First-principles data

Calculations on Ga2AlP2As (space group I-4m2) with GFN1-xTB (tight binding) yield a volume of 22.4 Å³/atom.
With DFT (PBEsol), we obtain for a sheet of HfZrSn2Se8 (-1.2% uniaxial strain in its plane, at right angles to a shortest lattice vector) (remark: without LO-TO splitting) a highest zone-center phonon of 242 cm-1.
Calculations on Ga2In2N3As (space group #25) (+0.5% (100) biaxial strain) with DFT (PBEsol) yield a lattice constant a of 3.545 Å, a lattice constant b of 7.104 Å, a lattice constant c of 5.042 Å, a density of 6.356 g/cm³, a mean distance to the nearest neighbour of 2.115 Å and a shortest distance from N to its first shell of neighbours of 2.040 Å.
Calculations on Pt4GeSi3 (space group #6) with DFT (PBE) yield a density of states within about 0.2 eV of the Fermi level of 0.246 states/eV per atom.
With DFT (PBEsol), we obtain for a 2D sheet of Mn2P2S3Te3 (ε_biax = +4% in plane) (remark: doubtful) a work function of 5.02 eV.
With DFT (r2SCAN), we obtain for NiVSi (space group #216) a density of states within about 0.2 eV of the Fermi level of 1.108 states/eV per atom, a mean Fermi velocity of 1.515 10⁵ m/s, a spin polarisation near the Fermi level of 95.80 %, a shear modulus (Hill average) of 64.07 GPa, a Young's modulus (Hill average) of 172.9 GPa and an elastic constant C11 of 261.9 GPa.
Calculations on bismuth orthosilicate (Bi4Si3O12) (space group #220) (+1.6% uniaxial strain parallel to [001]) with DFT (PBEsol) yield an energy relative to the unstrained cell of 1.283 meV/atom and a uniaxial stress, positive in tension of 2.052 GPa.
With DFT (PBE), we obtain for Ni2HoGeSi (space group #129) a formation energy of -0.77 eV/atom.
With DFT (PBE), we obtain for RuGe (space group #216) (remark: doubtful: it includes the strain energy of another functional's geometry) an energy relative to the P213 structure of 779.7 meV/atom.
Calculations on AlGaP2 (space group #115) with DFT (PBE) (remark: without LO-TO splitting) yield a highest zone-center phonon of 423 cm-1.
With MACE-MPA-0 (machine-learned potential), we obtain for MgZn3S3Te (space group P3m1) a formation energy of -0.84 eV/atom.
With ADP (force field), we obtain for CuTa (space group #12) (-1.5% uniaxial strain parallel to [100]) (remark: doubtful: it relaxed to a cell whose proportions differ from the given one's by over 8%) a volume of 16.2 Å³/atom.
Calculations on ZnMgAsF (space group #156) (at 4 GPa) with HSE06@PBE yield a calculated band gap of 1.43 eV.
With PET-OMat-S (machine-learned potential), we obtain for Ni5Pt4Fe3 (space group #38) a lowest optical phonon at the zone centre (negative if imaginary) of 70.00 cm⁻¹.
With DFT-LDA, we obtain for AsP (space group #36) a shear modulus (Hill average) of 26.85 GPa, a Young's modulus (Hill average) of 67.50 GPa and a Poisson's ratio (Hill average) of 0.257.
Calculations on Ti2TaS4Se2 (space group #164) with PBE+D3(BJ) yield a formation energy of -1.24 eV/atom.
With PET-OMat-S (machine-learned potential), we obtain for VZr2HfN4 (space group #25) (-2.4% uniaxial strain parallel to [010]) an energy relative to the unstrained cell of 10.20 meV/atom and a uniaxial stress, positive in tension of -12.37 GPa.
With DFT (r2SCAN), we obtain for PtNi (space group #166) a calculated band gap of 0.00 eV. As measured, Pt0.5Ni0.5 (alloy, disordered fcc, Fm-3m) has a band gap of 0 eV (a metal, no gap).
With SevenNet-l3i5 (machine-learned potential), we obtain for Cd2SSe (space group P3m1) a volume of 28.1 Å³/atom.
Calculations on a 2D sheet of BiInPBr (ε_biax = +1% in plane) with MS2 yield an energy relative to the unstrained cell of 0.926 meV/atom and a mean in-plane stress, positive in tension of 0.562 N/m.
With LDA (VWN), we obtain for hexagonal boron nitride (at 2 GPa) a calculated smallest direct gap of 3.193 eV. In the lab, BN (hexagonal (layered), P63/mmc) shows a smallest direct gap of 6.42 eV (film, 300 K, photocurrent excitation spectroscopy).
Calculations on SnGeTi2O8 (space group #47) (+0.8% uniaxial strain parallel to [001]) with MACE-MPA-0 (machine-learned potential) yield an energy relative to the unstrained cell of 0.752 meV/atom and a uniaxial stress, positive in tension of 2.720 GPa.
With DFT (PBEsol), we obtain for In3NAs2 (space group Imm2) (+3% biaxial strain in the (001) plane, other dimensions held) a mean distance to the nearest neighbour of 2.364 Å, a shortest distance from As to its first shell of neighbours of 2.643 Å and a longest distance from As to its first shell of neighbours of 2.707 Å.
With DFT (PBEsol), we obtain for a 2D sheet of WSSe (ε_biax = -1.5% in plane) (remark: doubtful) an electron affinity of 4.03 eV.